LDA predicts that intermetallic Au2Cu3NiIn2 [Amm2, no. 38] (remark: doubtful: it includes the strain energy of another functional's geometry) has a formation energy from the elements of 0.00 eV atom⁻¹.

LAK gives Sc2Cu2Sn [P4/mbm] a formation energy from the elements of -0.39 eV atom⁻¹.

r2SCAN predicts that LaAlTiO5 (lanthanum aluminum titanium oxide) [C2/c, no. 15] ((001)-plane biaxial strain: +3%, cell clamped out of plane) has an electron effective mass of 3.81 m_e.

SG4 predicts that intermetallic BaCuZn3 [Pm-3m, no. 221] has a polycrystalline Poisson's ratio ν (Hill average) of 0.272, a polycrystalline longitudinal sound velocity of 3.841 km s⁻¹, a vt (polycrystal) of 2.149 km s⁻¹ and a θD from the mean sound velocity of 257.0 K.

HSE06+D3(BJ) gives ScBN2 [P21/m, no. 11] a calculated bandgap energy of 0.00 eV.

PBEsol predicts that Y3NiLiCuAl3 [P-62c, no. 190] ((0001) biaxial strain, ε = +1.6%) has a DOS within ~0.4 eV of EF of 0.811 states/eV per atom, a strain-induced change in total energy of 2.423 meV/atom and a mean in-plane stress σ∥ (positive = tensile) of 1.292 GPa.

PBEsol gives MgS (magnesium sulfide) [P3m1, no. 156] a cell volume per atom of 22.5 Å^3/atom. As measured, MgS (Fm-3m) has a volume of 17.61 Å³/atom (diffraction).

HSE06+D3 gives SeF6 [Im-3m, no. 229] (at 6 GPa) (remark: without LO-TO splitting) a highest-frequency Γ mode without LO–TO splitting of 791 cm-1.

r2SCAN gives TiSe (titanium selenide) [Pnma, no. 62] ((001) biaxial strain, ε = -2.4%) an a-axis length of 6.310 angstrom, a b of 3.397 angstrom, a lattice parameter c of 6.371 angstrom, a crystal density of 6.169 g/cm^3, an average distance from each atom to its closest neighbor of 2.518 angstrom and a minimum first-shell coordination distance d_min of Ti of 2.518 angstrom. In the lab, TiSe (Pnma) shows a = 6.462, b = 3.494, c = 6.222 Å (X-ray diffraction, on the paper's own axes).

HISS predicts that Nb2Re2S7Te [Pm, no. 6] (+1.5% strain along the [010] axis, no transverse cell relaxation) has a calculated bandgap energy of 1.07 eV.

EAM (force field) predicts that Co2PtAl3 [P3m1] (remark: doubtful: it relaxed to a cell whose proportions differ from the given one's by over 8%) has a cell volume per atom of 14.3 Å^3/atom.

PBEsol gives Ba2MnNiAs2N [P1] (spins up-up-down) a magnetization M of 0.08 μ_B/atom.

r2SCAN+D3(BJ) gives C20H10N2 [P-1, no. 2] (at 4.5 GPa) an electron effective mass of 1.98 m_e.

r2SCAN+rVV10 gives intermetallic La2NiPdZn [Imm2, no. 44] (remark: doubtful: it includes the strain energy of another functional's geometry) a formation energy from the elements of -0.51 eV atom⁻¹.

r2SCAN+D3(BJ) gives C5H4O3 [P21/c, no. 14] a cell volume per atom of 9.6 Å^3/atom. Experiment gives it a volume of 9.97 Å³/atom (120 K, diffraction).

HSE12 gives rutile VO2 (-2.25% strain along the [110] axis, no transverse cell relaxation) a maximum spin magnetic moment on a single atom of 0.884 μB.